crystal; symmetry; case; theory; remark; result; observed
KPbIF2; I4mm; compare: structure; PBE; -; "volume in PBE 26.03 Å³ per atom; formation energy in PBE -2.036 eV per atom"; -
γ-MnO2; #12; compare: elements; PBE; -; "volume in PBE 9.86 Å³ per atom; formation energy in PBE -1.674 eV per atom; largest moment on an atom in PBE 2.35 μB"; "volume 9.73 Å³/atom (diffraction); MnO2 (phase not stated): formation enthalpy -519.7 kJ/mol (298 K)"
CsF7HfRb2; #127; compare: mixture; PBE; -; "volume in PBE 21.03 Å³ per atom; formation energy in PBE -3.279 eV per atom"; -
NaCu3S2; P-42m; compare: mixture; PBE; -; "volume in PBE 21.94 Å³ per atom; formation energy in PBE -0.406 eV per atom"; -
CdF6Zr; #225; compare: mixture; PBE; -; "volume in PBE 19.55 Å³ per atom; formation energy in PBE -3.177 eV per atom"; -
Cl7Na3Th; #186; compare: mixture; PBE; -; "volume in PBE 27.02 Å³ per atom; formation energy in PBE -1.989 eV per atom"; -
BaTiO3; Cmc21; compare: structure; PBE; -; "volume in PBE 14.12 Å³ per atom; formation energy in PBE -3.078 eV per atom"; "BaTiO3 (P4mm): formation enthalpy -1659.8 kJ/mol (298 K); BaTiO3 (R3m): volume 12.83 Å³/atom (diffraction)"
AsCoNb; #62; compare: mixture; PBE; -; "volume in PBE 14.09 Å³ per atom; formation energy in PBE -0.524 eV per atom; largest moment on an atom in PBE 0.00 μB"; -
Ru3Si2Th; #191; compare: mixture; PBE; -; "volume in PBE 16.57 Å³ per atom; formation energy in PBE -0.730 eV per atom"; -
Hg4SeS3; Pm; compare: mixture; PBE; -; "volume in PBE 29.74 Å³ per atom; formation energy in PBE -0.146 eV per atom"; -
NaO6W2; #123; compare: elements; PBE; -; "volume in PBE 12.82 Å³ per atom; formation energy in PBE -2.174 eV per atom"; -
Pt2Sc3; #148; compare: structure; PBE; -; "volume in PBE 20.42 Å³ per atom; formation energy in PBE -1.034 eV per atom"; -
LiMgO4Sb; #12; compare: mixture; PBE; -; "volume in PBE 10.84 Å³ per atom; formation energy in PBE -1.921 eV per atom"; -
CKN; #160; compare: mixture; PBE; -; "volume in PBE 20.56 Å³ per atom; formation energy in PBE -0.225 eV per atom"; CKN (Fm-3m): formation enthalpy -26.9 kcal/mol (298 K)
B6O11Si; #5; compare: mixture; PBE; -; "volume in PBE 23.74 Å³ per atom; formation energy in PBE -2.449 eV per atom"; -
Na2SO3; P-3; compare: mixture; PBE; -; "volume in PBE 13.81 Å³ per atom; formation energy in PBE -1.658 eV per atom"; volume 13.10 Å³/atom (diffraction), formation enthalpy -261.2 kcal/mol (291 K)
Ba2CrO6Pa; #127; compare: structure; PBE; -; "volume in PBE 14.91 Å³ per atom; formation energy in PBE -2.925 eV per atom; largest moment on an atom in PBE 2.37 μB"; -
Bi2O3; #45; compare: structure; PBE; -; "volume in PBE 20.23 Å³ per atom; formation energy in PBE -1.170 eV per atom"; "Bi2O3 (P-421c): volume 16.91 Å³/atom (diffraction); Bi2O3 (P21/c): formation enthalpy -578 kJ/mol, or -1.198 eV/atom (298 K)"
B6Co2Lu; #71; compare: mixture; PBE; -; "volume in PBE 8.70 Å³ per atom; formation energy in PBE -0.453 eV per atom"; -
Pd2SbTm; #225; compare: mixture; PBE; 4f levels left out; "volume in PBE 19.37 Å³ per atom; formation energy in PBE -0.857 eV per atom"; -
Ti3O5; C2/m; compare: mixture; PBE; -; "volume in PBE 10.86 Å³ per atom; formation energy in PBE -2.940 eV per atom"; "Ti3O5 (Cmcm): volume 10.77 Å³/atom (diffraction); Ti3O5 (β): formation enthalpy -585 kcal/mol (298 K)"
CCo2MgNi; #123; compare: mixture; PBE; -; "volume in PBE 10.81 Å³ per atom; formation energy in PBE -0.096 eV per atom; largest moment on an atom in PBE 0.00 μB"; -
H3InO3; #161; compare: structure; PBE; -; "volume in PBE 9.79 Å³ per atom; formation energy in PBE -1.194 eV per atom"; H3InO3 (Im-3): formation enthalpy -895.4 kJ/mol (298 K)
Al2Se4Zn; #38; compare: structure; PBE; -; "volume in PBE 24.78 Å³ per atom; formation energy in PBE -0.791 eV per atom"; Al2Se4Zn (I-4): volume 23.58 Å³/atom (diffraction)